* tetragonal ScInN2 [P4/mmm, #123], +1.5% uniaxial deformation along [001]: PBEsol harmonic mean of the directional hole effective masses 0.500 m0, ΔE vs. the undeformed cell 1.796 meV per atom, tension-positive uniaxial stress 3.326 GPa
* CrFeNiCu [P4mm]: LDA electronic density of states near the Fermi level (within about 0.2 eV) 1.036 states/eV per atom, avg. Fermi velocity vF 2.523 10⁵ m/s, near-EF spin polarization -24.49 %, maximum local spin moment 2.137 μ_B
* hexagonal Fe4S2TeSe [P-6m2, #187]: PBEsol formation energy -0.13 eV per atom
* monoclinic Ag2Cu3InSn2 [Pm, #6], -1% biaxial strain parallel to (100): PBE theoretical band-gap energy 0.00 eV
* HfTa [Cmmm]: PBEsol mass per unit volume 15.54 g/cm³, nearest-neighbor distance averaged over all atoms 2.912 Å, a 3.348 Å, length of lattice vector b 4.766 Å, lattice constant c 4.816 Å, average of the 8 shortest interatomic distances from the Hf site 2.922 Å
* trigonal CdCu2O3 [P3m1, #156]: RPBE volume 13.9 A^3/atom
* rhombohedral Sc3GaO6 [R3, #146]: PET-MAD-S 1.6 (machine-learned potential) volume 11.2 A^3/atom
* monoclinic IrPt3Si4 [Pm, #6], -2.25% (001) biaxial strain, out-of-plane dimension fixed: PBE theoretical band-gap energy 0.00 eV
* orthorhombic Cd3PSb [Pmm2, #25]: PBEsol a 4.293 Å, length of lattice vector b 4.547 Å, lattice constant c 6.710 Å, mass per unit volume 6.211 g/cm³, nearest-neighbor distance averaged over all atoms 2.709 Å
* trigonal InVTe3 [P3m1, #156], +1% biaxial strain parallel to (0001): PBE+D3(BJ) net magnetization 0.40 μB per atom
* trigonal Al4TeSe2S [P3m1, #156]: PET-OMat-S+D3(BJ) (machine-learned potential) lowest Γ-point phonon frequency excluding acoustic modes (imaginary reported as negative) 21.58 1/cm
* trigonal SnSi3C2Ge2 [P3m1, #156]: rVV10 electronic density of states near the Fermi level (within about 0.2 eV) 0.192 states/eV per atom
* HgZn3S3Te [Cm], -1.5% uniaxial strain along [001]: HSE06+D3(BJ)-ATM (remark: doubtful: it includes the strain energy of another functional's geometry) ΔE vs. the undeformed cell 0.136 meV per atom
* 1T-tin diselenide: PBE+D3(BJ) a 3.842 Å, lattice constant c 6.009 Å, mass per unit volume 5.982 g/cm³, nearest-neighbor distance averaged over all atoms 2.731 Å, min. Se–1NN distance 2.731 Å, maximum distance from Se to its first-shell neighbors 2.731 Å [experimental value: a = 3.81, c = 6.14 Å (single crystal), density 6.01 g/cm³ (trigonal)]
* monoclinic Ta2Nb2VN5 [C2/m, #12]: PBEsol a 10.16 Å, length of lattice vector b 3.045 Å, lattice constant c 7.520 Å, mass per unit volume 10.93 g/cm³, nearest-neighbor distance averaged over all atoms 2.127 Å, cell angle beta (conventional cell) 119.1 degrees
* rock-salt potassium fluoride, under 10 GPa pressure: PET-MAD-S 1.6 (machine-learned potential) volume 15.7 A^3/atom [experimental value: KF (Fm-3m) at ambient pressure: volume 19.11 Å³/atom (diffraction)]
* In2GaAlN4 [Aem2]: PBE volume 13.4 A^3/atom
* trigonal Zr4Pb4C5Ge3 [P3m1, #156]: LDA electronic density of states near the Fermi level (within about 0.4 eV) 0.459 states/eV per atom
* Zr2CSn MAX phase, -1.5% biaxial strain parallel to (0001): PBEsol electronic density of states near the Fermi level (within about 0.2 eV) 0.393 states/eV per atom, ΔE vs. the undeformed cell 5.710 meV per atom, ⟨σ∥⟩ (tension positive) -3.603 GPa
* orthorhombic SbNbO4 [Cmmm, #65]: PBEsol theoretical direct gap Eg,dir 0.462 eV [experimental value: SbNbO4 (Pna21): band gap 3.12 eV (powder)]
* KNbO2S [P4mm]: MACE-MPA-0 (machine-learned potential) lowest Γ-point phonon frequency excluding acoustic modes (imaginary reported as negative) 84.18 1/cm
* monoclinic MgHgZn2O4 [Cm, #8]: LDA (remark: doubtful: it includes the strain energy of another functional's geometry) formation energy -1.64 eV per atom
* orthorhombic V2TaNbO8 [Imm2, #44], without spin polarization: RPBE theoretical band-gap energy 0.00 eV
* BaCaF2Cl2 [P4mm], -1.6% uniaxial strain along [001]: LDA a 4.063 Å, lattice constant c 6.777 Å, mass per unit volume 4.249 g/cm³, nearest-neighbor distance averaged over all atoms 2.581 Å, min. F–1NN distance 2.353 Å, maximum distance from F to its first-shell neighbors 2.980 Å
* cubic Mg4ReGa [F-43m, #216]: PBE electronic density of states near the Fermi level (within about 0.2 eV) 1.001 states/eV per atom
* orthorhombic Th3Cd5 [Cmcm, #63]: r2SCAN mass per unit volume 9.671 g/cm³, nearest-neighbor distance averaged over all atoms 3.045 Å, a 10.32 Å, length of lattice vector b 7.831 Å, lattice constant c 10.69 Å, average distance from the Cd site to its first coordination shell 3.254 Å
* trigonal GeBi3GaTe7 [P3m1, #156]: LDA (remark: doubtful: it includes the strain energy of another functional's geometry) formation energy -0.14 eV per atom
* monoclinic Ga2PAs [C2/m, #12]: PBEsol theoretical direct gap Eg,dir 0.625 eV [experimental value: GaP0.5As0.5 (alloy, F-43m): smallest direct gap 2.04 eV (polycrystal, 1e+17 carriers per cm³, 300 K, electroreflectance)]
* SnSi2Ge3 [P3m1], -2.4% biaxial strain in the (11-20) plane, other dimensions held: PET-OMat-S (machine-learned potential) ΔE vs. the undeformed cell 13.87 meV per atom, ⟨σ∥⟩ (tension positive) -3.970 GPa
* orthorhombic Tl2La2Sb2O [Imm2, #44]: PBE electronic density of states near the Fermi level (within about 0.2 eV) 0.274 states/eV per atom
* orthorhombic Ga2Al2AsP3 [Fmm2, #42], +2% uniaxial deformation along [010]: PBEsol+D3(BJ) electron band mass 0.18 m0
* Li2Sr3V4O13 [I4/mmm]: PBE+U a 3.859 Å, lattice constant c 33.10 Å